Computed values

Compound  Symmetry  Case  measured  Method  Result
KCuSe  Cmcm, No. 63  -  -  r2SCAN+SOC  formation energy -0.8 eV per atom
GaNbO4  F-43m, No. 216  -  -  DFT-PBEsol  shear modulus (Hill average) 17.14 GPa; Young's modulus (Hill average) 48.40 GPa; elastic constant C11 105.4 GPa; elastic constant C12 84.15 GPa; elastic constant C44 23.60 GPa
LaRhIn2  Cmcm  -  -  SevenNet-l3i5 (machine-learned potential)  formation energy -0.7 eV per atom
Hg7Sn  Fm-3m, No. 225  -  -  r2SCAN+SOC  density of states within about 0.2 eV of the Fermi level 0.322 states/eV per atom
Fr2MnI2Cl4  I4/mmm, No. 139  under biaxial strain of -1% in the (001) plane  -  r2SCAN+rVV10  largest spin moment on one atom 3.489 μB; energy relative to the unstrained cell 0.901 meV/atom; mean in-plane stress, positive in tension -0.451 GPa
LaAuO2  R-3m, No. 166  under biaxial strain of +1.5% in the (0001) plane  -  MACE-MPA-0 (machine-learned potential)  volume 20 Å³ per atom
ZrNb2CN2  I4/mmm  -  -  MACE-MPA-0 (machine-learned potential)  bulk modulus 291 GPa
Mo4CuPt3  Amm2  -  -  DFT-r2SCAN  density 14.48 g/cm³; mean distance to the nearest neighbour 2.691 Å; lattice constant a 2.714 Å; lattice constant b 8.889 Å; lattice constant c 9.818 Å; mean distance from the Cu site to its 12 nearest neighbours 2.737 Å
MgSbO2F  P21/m  +2% uniaxial strain along [001]  -  rVV10  volume 14 Å³ per atom
Cu2InGaTe4  I-4  +0.75% biaxial strain in the (110) plane  Cu2InGaTe4 (alloy, I-42d): band gap = 1.27 eV (film, optical absorption)  DFT-HSE06  calculated smallest direct gap 1.121 eV; energy relative to the unstrained cell 0.975 meV/atom; mean in-plane stress, positive in tension 0.705 GPa
Sc4PAsBi2  P2/m, No. 10  at 0.5 GPa  -  MS2  calculated band gap 0.0 eV
Mg2Ti2Pd  I4/mmm, No. 139  -  -  PET-OMAD-S (machine-learned potential)  elastic constant C44 57.60 GPa; Poisson's ratio (Hill average) 0.327; longitudinal speed of sound in a polycrystal 4.836 km/s; transverse speed of sound in a polycrystal 2.450 km/s; elastic Debye temperature 313.7 K